compound & space group & system & method & remark & result & measured \\
\hline
orthorhombic titanium vanadium nitride TiV3N2 & Imma & - & PBEsol+DMFT & - & largest long-lived d-shell local moment in the paramagnetic state 0.292 Bohr magnetons; max. d-shell μ_inst 1.865 Bohr magnetons; effective mass enhancement 1.363 & - \\
monoclinic HfTiS2Se2 & Pm & - & r2SCAN+D3(BJ) & - & cell length a 5.988 Å; b lattice parameter 3.585 Å; unit-cell parameter c 6.204 Å & - \\
monoclinic Rh2In9 intermetallic & P21/c & (001) surface plane, 14.5 Å thick layer & DFT-PBEsol & - & E_vac − E_F 4.15 eV & - \\
chalcopyrite ZnSnAs2 & - & - & HSEsol & - & calculated electronic band gap 0.77 eV & band gap = 0.65 eV \\
orthorhombic Hf3Ru2NiGa2Al & Amm2 & - & PET-OMat-S (machine-learned potential) & - & θ_D^el 300.1 K & - \\
orthorhombic Sr4Cu3NiGe2Si2 & Fmm2 & - & DFT-PBEsol & - & cell volume per atom 21.2 Å3/atom & - \\
tetragonal yttrium manganese iron germanide YMnFeGe2(100) slab & I-4m2 & 3.9 Å thick layer & r2SCAN+rVV10 & - & calculated electronic band gap 0.00 eV & - \\
triclinic HfZrTa4Al2C8 & P1 & - & N12 & - & cell volume per atom 10.8 Å3/atom & - \\
MgZnGa & P-6m2 & Ag substituting for Zn, 1 in 12 & HISS & - & DOS near E_F (about ±0.4 eV) 0.248 states/eV per atom & - \\
monoclinic rubidium magnesium manganese chloride RbMgMnCl6(100) slab & C2 & 6.5 Å thick layer & hybrid DFT (HSE06) & - & surface energy γ 0.11 J m⁻² & - \\
trigonal magnesium cadmium zinc sulfide Mg3CdZn4S8 & P3m1 & silver incorporated on the magnesium sublattice (site 1 of 3), substituted fraction x = 1/9 & SOGGA & doubtful & total spin magnetic moment of the cell 0.168 Bohr magnetons; maximum spin magnetic moment on a single atom 0.033 Bohr magnetons & - \\
hexagonal Co2Al5 intermetallic & P63/mmc & - & DFT (LDA) & doubtful: it includes the strain energy of another functional's geometry & ΔH_f -0.48 eV/atom & formation enthalpy = -294 kJ/mol, or -0.435 eV/atom (ε) \\